{"compound": "In2GaAs2Sb", "space_group": "Imm2", "method": "GGA-PBEsol", "remark": "without LO-TO splitting", "ω_max(Γ) [cm^-1]": 245}
{"compound": "zinc-blende CdTe", "space_group": "F-43m", "system": "+0.5% biaxial strain in the (110) plane", "method": "PET-OMAD-S (machine-learned potential)", "remark": "without LO-TO splitting", "ω_max(Γ) [cm^-1]": 143, "experimental value": "unstrained CdTe (F-43m): highest zone-centre phonon 141 cm⁻¹ (Raman scattering)"}
{"compound": "MoSSe", "system": "sheet, +4.8% biaxial strain in its plane", "method": "Stillinger-Weber (force field)", "remark": "without LO-TO splitting", "ω_max(Γ) [cm^-1]": 484}
{"compound": "AgNi3In2", "space_group": "P-6m2", "method": "MACE-MPA-0 (machine-learned potential)", "remark": "without LO-TO splitting", "ω_max(Γ) [cm^-1]": 227}
{"compound": "SnWO5 (tin tungsten oxide)", "space_group": "I4mm", "method": "PET-MAD-S 1.6 (machine-learned potential)", "remark": "without LO-TO splitting", "ω_max(Γ) [cm^-1]": 1033}
{"compound": "GeSi7", "space_group": "Amm2", "system": "on the lattice of SnSi7", "method": "GGA-PBEsol", "remark": "without LO-TO splitting", "ω_max(Γ) [cm^-1]": 469}
{"compound": "ZnO", "space_group": "F-43m", "system": "-4.5% biaxial strain in the (110) plane", "method": "PET-OMat-S (machine-learned potential)", "remark": "without LO-TO splitting", "ω_max(Γ) [cm^-1]": 406, "experimental value": "ZnO (P63mc): highest zone-centre phonon 552 cm⁻¹ (the silent B1 mode, at 10 K, by inelastic neutron scattering, on a single crystal)"}
{"compound": "Pb2GeSiO8", "space_group": "Cmm2", "system": "on the lattice of Sn2GeSiO8", "method": "SevenNet-l3i5 (machine-learned potential)", "remark": "without LO-TO splitting", "ω_max(Γ) [cm^-1]": 795}
{"compound": "Pb2ZrTiO6 (lead zirconium titanium oxide)", "space_group": "Amm2", "method": "SevenNet-l3i5 (machine-learned potential)", "remark": "without LO-TO splitting", "ω_max(Γ) [cm^-1]": 776}
{"compound": "GeSi14Sn", "space_group": "P-42m", "method": "GGA-PBEsol", "remark": "without LO-TO splitting", "ω_max(Γ) [cm^-1]": 492}
{"compound": "Tl4C3", "space_group": "R-3m", "method": "PET-MAD-S 1.6 (machine-learned potential)", "remark": "without LO-TO splitting", "ω_max(Γ) [cm^-1]": 460}
{"compound": "AlB2-type B2Zr", "method": "PET-OMat-S (machine-learned potential)", "remark": "without LO-TO splitting", "ω_max(Γ) [cm^-1]": 748}
{"compound": "zinc-blende GaSb", "method": "RPBE", "remark": "without LO-TO splitting", "ω_max(Γ) [cm^-1]": 203, "experimental value": "highest zone-centre phonon 226 cm⁻¹ (by Raman scattering, on a bulk sample)"}
{"compound": "BiSbSe3", "system": "atomically thin sheet, +2% biaxial strain in its plane", "method": "PET-MAD-S 1.6 (machine-learned potential)", "remark": "without LO-TO splitting", "ω_max(Γ) [cm^-1]": 193}
{"compound": "AlAs5Ga6P2", "space_group": "Cm", "method": "SevenNet-l3i5 (machine-learned potential)", "remark": "without LO-TO splitting", "ω_max(Γ) [cm^-1]": 404}
{"compound": "InGaS2 (indium gallium sulfide)", "space_group": "P-6m2", "system": "+3% biaxial strain in the (0001) plane", "method": "optB88-vdW", "remark": "without LO-TO splitting", "ω_max(Γ) [cm^-1]": 308}
{"compound": "Ba2PbHfO6 (barium lead hafnium oxide)", "space_group": "P4/mmm", "method": "GGA-PBE", "remark": "without LO-TO splitting", "ω_max(Γ) [cm^-1]": 691}
{"compound": "HgBa2CdO4", "space_group": "P4/mmm", "method": "MACE-MPA-0 (machine-learned potential)", "remark": "without LO-TO splitting", "ω_max(Γ) [cm^-1]": 595}
{"compound": "Li6NSb", "space_group": "P-6m2", "method": "PET-OMat-S (machine-learned potential)", "remark": "without LO-TO splitting", "ω_max(Γ) [cm^-1]": 569}
{"compound": "rock-salt CSi", "system": "+3% biaxial strain in the (001) plane, other dimensions held", "method": "PET-OMat-S (machine-learned potential)", "remark": "without LO-TO splitting", "ω_max(Γ) [cm^-1]": 425, "experimental value": "unstrained CSi (3-layer polytype, F-43m): highest zone-centre phonon 795 cm⁻¹ (Raman)"}
{"compound": "intermetallic TaMo3", "space_group": "Pm-3n", "method": "MACE-MPA-0 (machine-learned potential)", "remark": "without LO-TO splitting", "ω_max(Γ) [cm^-1]": 156}
{"compound": "rock-salt SeSr", "system": "+1.2% uniaxial strain along [001]", "method": "GGA-PBEsol", "remark": "without LO-TO splitting", "ω_max(Γ) [cm^-1]": 139, "experimental value": "unstrained SeSr (Fm-3m): zone-centre TO phonon 141 cm⁻¹"}
{"compound": "Mo6CoCu", "space_group": "Pm-3", "method": "MACE-MPA-0 (machine-learned potential)", "remark": "without LO-TO splitting", "ω_max(Γ) [cm^-1]": 222}
{"compound": "GaAl2As3 (gallium aluminum arsenide)", "space_group": "I-4m2", "system": "+2% uniaxial strain along [001], other dimensions held", "method": "PET-MAD-S 1.6 (machine-learned potential)", "remark": "without LO-TO splitting", "ω_max(Γ) [cm^-1]": 383}
{"compound": "akimotoite (MgO3Si)", "space_group": "R-3", "method": "LDA", "remark": "without LO-TO splitting", "ω_max(Γ) [cm^-1]": 793, "experimental value": "highest zone-centre phonon 802 cm⁻¹ (powder, 293 K, Raman spectroscopy)"}
{"compound": "InScN2", "space_group": "P-4m2", "method": "GGA-PBE", "remark": "without LO-TO splitting", "ω_max(Γ) [cm^-1]": 572}
{"compound": "rock-salt AgF", "method": "LDA", "remark": "without LO-TO splitting", "ω_max(Γ) [cm^-1]": 214, "experimental value": "zone-centre TO phonon 176 cm⁻¹ (low temperature)"}
{"compound": "Al4As2PSb", "space_group": "Pmm2", "system": "on the lattice of Ga4PAs2Sb", "method": "GFN1-xTB (tight binding)", "remark": "without LO-TO splitting", "ω_max(Γ) [cm^-1]": 353}
{"compound": "WMoSe4", "space_group": "P-6m2", "system": "-0.75% biaxial strain in the (0001) plane", "method": "PET-OMat-S+D3(BJ) (machine-learned potential)", "remark": "without LO-TO splitting", "ω_max(Γ) [cm^-1]": 349}
{"compound": "Ce3HfO8 (cerium hafnium oxide)", "space_group": "C2/m", "method": "MACE-MPA-0+D3(BJ) (machine-learned potential)", "remark": "without LO-TO splitting", "ω_max(Γ) [cm^-1]": 569}
{"compound": "TaMo2CrN4 (tantalum molybdenum chromium nitride)", "space_group": "P-6m2", "method": "MACE-MPA-0 (machine-learned potential)", "remark": "without LO-TO splitting", "ω_max(Γ) [cm^-1]": 553}
{"compound": "α-AlLiO2", "space_group": "R-3m", "method": "GGA-PBEsol", "remark": "without LO-TO splitting", "ω_max(Γ) [cm^-1]": 716}